DFT results

Cd6SrBa2N6 (space group P-31m, trigonal); r²SCAN (remark: doubtful: the gap is so narrow that the bands may be crossed or inverted); theoretical energy gap: 0.12 eV
ordered Mg0.25Zn0.75Cu (space group P4/mmm, tetragonal), Ga replacing Zn (site 3 of 3), substituted fraction x = 1/12; MACE-MPA-0 (machine-learned potential); substitution energy: -0.05 eV
PtRh3Ni2Al6 (space group I4mm); r²SCAN; bulk elastic modulus: 199 GPa
Bi2CaO4 (space group R-3m, rhombohedral), isolated sheet, layer count 1; sX-LDA; theoretical energy gap: 3.51 eV
zinc blende BP, Cu replacing B, substituted fraction x = 1/27; DD-RSH-CAM (remark: doubtful: the moment doesn't fit the electron count, so bands are partly filled on this k-mesh); theoretical max. energy gap near E_F: 0.740 eV; theoretical HOMO-LUMO energy gap ΔE_HL: 0.000 eV; total spin moment m_s of the cell: 0.750 Bohr magnetons; max. atomic spin moment m_s: 0.132 Bohr magnetons [measured: undoped BP (F-43m): band gap = 2.1 eV]
Al3MnZr3Si2 (space group P-62m, hexagonal), neutral Zr-on-Si antisite, supercell size: 27 atoms; r²SCAN; DOS within ~0.4 eV of E_F: 0.527 states/eV per atom
CoIr4, (0001) slab, ~11 Å thick ({111} of the parent cubic lattice), outermost Ir replaced by Pt; LDA; DOS within ~0.2 eV of E_F: 1.142 states/eV per atom; spin polarization near the Fermi level: -9.27 %; max. atomic spin moment m_s: 1.155 Bohr magnetons
AlIn5Sb6 (space group P-4m2, tetragonal), neutral In vacancy (site 1 of 3), supercell size: 24 atoms; HSE06; theoretical max. energy gap near E_F: 0.430 eV; theoretical HOMO-LUMO energy gap ΔE_HL: 0.000 eV
AgNa4Cl5(11-20) surface (space group R-3m, rhombohedral), thickness t = 4.0 Å; BLYP; ionization energy: 5.32 eV
Mg4PtCu (space group I422), (100) surface, 9.6 Å film; r²SCAN; DOS within ~0.2 eV of E_F: 0.414 states/eV per atom
TiCu2Li2S4 (space group I-42m, tetragonal), neutral S vacancy, supercell size: 36 atoms; DD-RSH-CAM; theoretical max. energy gap near E_F: 2.829 eV; theoretical HOMO-LUMO energy gap ΔE_HL: 2.829 eV
NbRu5NiAl5 (space group I-4m2), neutral Ru vacancy (next to 6 Al, 2 Nb and 6 Ru), 24-atom cell, from the pure elements; HSE06 (remark: doubtful: it includes the strain energy of another functional's geometry); ΔE_f: 2.31 eV